DFT results

Na₆AsPS₄Se₄ (No. 1), +1% biaxial strain in the (001) plane by PET-OMAD-S+D3(BJ) (machine-learned potential) → volume 21 Å³ per atom
ScInBN₃ (No. 164) by GGA-PBEsol → volume 12 Å³ per atom
Sn₂HfGeSi₂N₈ (No. 8), +0.8% uniaxial strain along [001] by GGA-PBEsol → volume 11 Å³ per atom
AuSbSe₂ (No. 156) by GGA-PBEsol → volume 28 Å³ per atom
NbTiCSi (No. 123), at 4.5 GPa by PET-MAD-S 1.6 (machine-learned potential) → volume 13 Å³ per atom
WGeSi (Amm2) by SevenNet-0 (machine-learned potential) → volume 15 Å³ per atom
antifluorite sodium monosulfide by PBEsol+D3(BJ) → volume 22 Å³ per atom [measured: volume = 23.39 Å³/atom (diffraction)]
Mg₅ZnO₆ (No. 157), +3% biaxial strain in the (10-10) plane by r²SCAN → volume 12 Å³ per atom
GaAlP₂ (No. 115), +0.5% biaxial strain in the (001) plane by GFN1-xTB (tight binding) → volume 22 Å³ per atom
PbCdSe2 (P3m1), at 2 GPa by GGA-PBE → volume 33 Å³ per atom
titanium monosilicide (TiSi) (No. 65), +0.5% biaxial strain in the (010) plane by MACE-MPA-0 (machine-learned potential) → volume 14 Å³ per atom
Zn₆AlBi (No. 166) by PET-OMAD-S (machine-learned potential) → volume 17 Å³ per atom